LDA gives MgSnGe₂Sb₄ (Cm) (+3% uniaxial strain parallel to [010]) a density of electronic states g(E) within roughly 0.2 eV on either side of the Fermi level of 0.410 states/eV per atom and a stress along the uniaxial loading direction (positive for tension) of 2.369 GPa.
PET-OMat-S (machine-learned potential) predicts that CoNiGeSi (Pmm2) (remark: doubtful: it relaxed to a cell whose proportions differ from the given one's by over 8%) has a lowest zone-centre optic mode frequency (negative when imaginary) of 142.3 cm^-1.
MACE-MPA-0 (machine-learned potential) predicts that a sheet of InGaSe2 (remark: without LO-TO splitting) has a highest-frequency Γ mode without LO–TO splitting of 249 cm^-1.
PET-MAD-S 1.6 (machine-learned potential) gives Ba₄BiAsSb₂O₁₂ (I4/mmm) (uniaxial strain ∥ [001]: +2%, transverse dimensions constant) a strain-induced change in total energy of 2.934 meV/atom and a stress along the uniaxial loading direction (positive for tension) of 2.934 GPa.
PBE gives SrAl₂SnO₆ (R32) a crystallographic density D_x of 5.493 g/cc, a mean nearest-neighbour (NN) spacing of 1.983 angstrom, a unit cell dimension a of 5.317 angstrom, a c-axis lattice parameter of 13.20 angstrom and a Sn-site bond length averaged over the 3 nearest neighbours of 2.064 angstrom.
PBE gives FeCoC2O6 (R-3) a magnetic moment of 0.70 μB per atom.
PET-OMAD-S (machine-learned potential) gives GeSiO4 (P63) (+3% uniaxial strain along [0001]) a strain-induced change in total energy of 7.932 meV/atom and a stress along the uniaxial loading direction (positive for tension) of 5.242 GPa.
Measurements on unstrained Hg (P21/c) find a volume of 45.13 Å³/atom (diffraction). PBE predicts that mercury (P6/mmm) (+1.6% uniaxial strain parallel to [0001]) has an average volume per atom of 30.0 Å3/atom.
r2SCAN gives Hf2Au3Ga3 (Amm2) a density of electronic states g(E) within roughly 0.2 eV on either side of the Fermi level of 0.461 states/eV per atom.
PBEsol predicts that AgNaO (P4/nmm) (remark: without LO-TO splitting) has a highest-frequency Γ mode without LO–TO splitting of 377 cm^-1.
rev-vdW-DF2 gives TiAlC₂ (P4/mmm) a calculated VBM–CBM gap of 0.00 eV.
LDA predicts that BiSeCl (Pnma) has a formation enthalpy of -0.85 eV/atom.